Computed values

SrCaGe (F-43m), (110) facet, 13.0 Å slab by PET-OMat-S+D3(BJ) (machine-learned potential) -> surface formation energy 0.72 J/m2
La2Ag2Sn3 (P21/m), neutral tin vacancy (6-fold site), 28-atom supercell, elemental reference states by SG4 (remark: doubtful: it includes the strain energy of another functional's geometry) -> E_f 2.69 eV
monoclinic NaSbS2 (C2/c) by GGA-PBEsol -> mean atomic volume 23.0 Å³ per atom [experimental value: NaSbS2 (P-1): volume = 23.95 Å³/atom (diffraction)]
MgY3Ni8 (Cm) by BEEF-vdW -> DOS within ~0.4 eV of EF 0.789 states/eV per atom